Computed values

YAl2 (Fd-3m) | HSEsol | B$_{0}$ 88 GPa; vs experimental value: bulk modulus 80 GPa
AsCeRh (No. 62) | BLYP, Reuss's bound, as under hydrostatic pressure | B$_{0}$ 78 GPa; vs experimental value: bulk modulus 70 GPa (250 K, synchrotron powder XRD in a diamond anvil cell to 2.5 GPa)
bertrandite Be$_{4}$H$_{2}$O$_{9}$Si$_{2}$ | HSE06, Reuss's bound, as under hydrostatic pressure | B$_{0}$ 76 GPa; vs experimental value: bulk modulus 70 GPa (bertrandite, single crystal, isothermal, static compression)
tetragonal lithium yttrium tetrafluoride | r2SCAN0 | B$_{0}$ 90 GPa; vs experimental value: bulk modulus 81 GPa